Computed values

- Cu3Au-type MnNi3, Ti replacing Mn, 1 in 8: GGA-PBEsol DOS within ~0.4 eV of E_F 1.061 states/eV per atom, electron spin polarization in an energy window around E_F 13.80 %, total spin magnetic moment of the cell 32.11 μB, largest local magnetic moment (spin contribution) 3.136 μB
- NiPt (space group C2/m), Co replacing Ni (next to 4 Ni and 8 Pt), 1 in 16: GGA-PBEsol (remark: doubtful: it relaxed to a cell whose proportions differ from the given one's by over 8%) DOS within ~0.4 eV of E_F 1.456 states/eV per atom, electron spin polarization in an energy window around E_F -40.23 %, total spin magnetic moment of the cell 16.92 μB, largest local magnetic moment (spin contribution) 1.972 μB
- ε-dititanium nitride: SevenNet-l3i5 (machine-learned potential) ΔE_f -1.38 eV per atom; vs expt.: formation enthalpy = -397.4 kJ/mol (handbook value quoted as experimental)
- Sn5Ge4Si (space group Cm): r²SCAN ΔE_f 0.05 eV per atom
- ScCuO2, slab cut parallel to the (11-20) plane, about 10 Å thick, with In for the outermost Sc: GGA-PBEsol average distance from each atom to its closest neighbor 1.867 Å, height difference Δz between the highest and lowest atoms 8.066 Å, distance from a substituted site to the nearest host atom in the film 2.020 Å
- wurtsalt ZnZrN2, (11-20) surface, 9.8 Å film: r2SCAN+rVV10 surface energy σ 1.82 J/m2
- Sr2Pd2Ga (space group Immm): MACE-MPA-0 (machine-learned potential) Voigt–Reuss–Hill shear modulus 23.88 GPa, polycrystalline Young's modulus (Hill) 61.27 GPa, Poisson's ratio (Voigt–Reuss–Hill average) 0.283, aggregate compressional wave velocity V_P 3.580 km/s, polycrystalline shear wave velocity 1.970 km/s, Debye temperature (elastic) 224.4 K
- V4AgTe8 (space group I-4m2), S replacing Te (4-fold site), 1 in 16: LDA (remark: doubtful: it includes the strain energy of another functional's geometry) ΔE_sub -0.67 eV